Calculated properties

tetragonal YTaO4 in P-4m2, #115 was studied in DFT-PBE (remark: without LO-TO splitting), where its top zone-centre optical mode equals 641 cm^-1. Experiment gives YTaO4 (C2/c) a highest zone-centre phonon of 825 cm⁻¹ (powder, Raman at room temperature).

monoclinic ordered Cd0.5Zn0.5S in Cm, #8 ([100], [010] shear strain component = +5.4%) was studied in DFT-PBEsol, where its electron band mass equals 0.14 m₀.

Within DFT (r2SCAN), a sheet of Hf3ZrSe8 (+3% uniaxial strain along a shortest lattice vector) is found to have an IP of 5.94 eV.

Within r2SCAN+rVV10, rhombohedral GaBAsP in R3m, #160 ([1-100] axis strained by +1.5%, remaining dimensions unchanged) is found to have a lowest zone-centre optic mode frequency (negative when imaginary) of 102.6 cm^-1.

Within PBE+D3(BJ), beta-BiI (under uniaxial strain of +0.75% in the [100] direction) is found to have a calculated min. direct gap of 0.626 eV. In the lab, BiI (C2/m) shows a band gap of 0.12 eV (at 316 K, by angle-resolved photoemission, on a single crystal).

trigonal CsTlTiF6 in P3m1, #156 was studied in DFT (r2SCAN) (remark: doubtful: it includes the strain energy of another functional's geometry), where its formation energy per atom equals -3.25 eV atom⁻¹.

orthorhombic SnSi2 in Imm2, #44 ([010], [001] shear strain component = +2.25%) was studied in DFT (r2SCAN), where its mh* (harmonic average over directions) equals 0.151 m₀, its strain energy equals 2.337 meV/atom and its τ_shear equals 1.349 GPa.

rhombohedral BiFeO3 in R3c, #161 (at a pressure of 2.5 GPa) was studied in DFT (r2SCAN), where its net magnetic moment μ equals 0.00 μB per atom. Experimentally, BiFeO3 (perovskite) has a saturation moment per atom of 0.01 μB (in a saturating field, 5 K, weak ferromagnetism of canted antiferromagnet, epitaxial film, SQUID magnetometry).

Within MEAM (force field), MgAl in P2/m is found to have an atomic volume of 19.8 A^3/atom.

Within HSE06@PBE, orthorhombic In2BN3 in Cmc21, #36 is found to have a calculated VBM–CBM gap of 1.83 eV.

Within PET-OMAD-S (machine-learned potential), an ultrathin sheet of PbCl2 is found to have an average in-plane Young's modulus of the sheet of 14.09 N/m.

Within DFT-PBEsol, rhombohedral Si5C2Ge2Sn in R3m, #160 is found to have a DOS within ~0.2 eV of EF of 0.270 states/eV per atom.

hexagonal Ti6AlSiC4 in P-6m2, #187 (ε_biax = +3% in the (0001) plane, all other strains zero) was studied in DFT-PBE (remark: doubtful), where its strain energy equals 28.20 meV/atom.

Within DFT (LDA), orthorhombic Co4Pt3Pd in Pmmm, #47 (at a pressure of 4 GPa) is found to have a DOS within ~0.2 eV of EF of 1.172 states/eV per atom, a spin polarisation of the electronic states near the Fermi level of -56.16 % and a largest local spin magnetic moment μ_spin of 1.742 μ_B.

rhombohedral Li2TaNbS6 in R3, #146 was studied in PET-OMat-S (machine-learned potential), where its atomic volume equals 19.7 A^3/atom.

Within GFN1-xTB (tight binding), monoclinic ordered GaAs0.8Sb0.2 in Cm, #8 (under uniaxial strain of +3% in the [010] direction) is found to have an atomic volume of 25.3 A^3/atom.

orthorhombic Al2SiO5 in Cmcm, #63 was studied in DFT-PBEsol, where its polycrystalline shear modulus in the Voigt-Reuss-Hill approximation equals 122.3 GPa, its Young's modulus E in the Hill approximation equals 310.1 GPa and its relative energy vs. the P-1 polymorph equals 78.14 meV/atom. Experiment gives Al2SiO5 (sillimanite, Pnma) a shear modulus of 95.1 GPa (single crystal, Voigt average of single-crystal stiffnesses, Brillouin scattering) and a Young's modulus of 235.9 GPa.

Within SevenNet-0 (machine-learned potential), WMo4As3P2 in Cm (-2% biaxial strain in the (010) plane) is found to have a strain energy of 6.098 meV/atom and a mean in-plane stress σ∥ (positive = tensile) of -2.908 GPa.

HfZrN2 in C2/m was studied in DFT-PBE, where its atomic volume equals 11.9 A^3/atom.

Within DFT-PBEsol, orthorhombic LiNiO2 in Imma, #74 is found to have a formation energy per atom of -1.43 eV atom⁻¹. Experiment gives LiNiO2 (R-3m) a formation enthalpy of -593.2 kJ/mol, or -1.537 eV/atom (powder, 298 K, high-temperature oxide melt drop solution calorimetry).

trigonal Ru2NiGe2Si in P3m1, #156 was studied in DFT (r2SCAN), where its DOS within ~0.2 eV of EF equals 0.895 states/eV per atom.

Within DFT-PBE, cubic CoCr2O4 in F-43m, #216 (ε_biax = -0.75% in the (111) plane) is found to have a largest local spin magnetic moment μ_spin of 2.818 μ_B, a strain energy of 1.317 meV/atom and a mean in-plane stress σ∥ (positive = tensile) of -2.409 GPa.

Within DFT (r2SCAN), PbCaTi2O6 in I-42m is found to have a lowest zone-centre optic mode frequency (negative when imaginary) of -117.9 cm^-1.

Within PET-OMat-S (machine-learned potential), trigonal CoNiSn in P3m1, #156 is found to have a bulk modulus B0 of 147 GPa.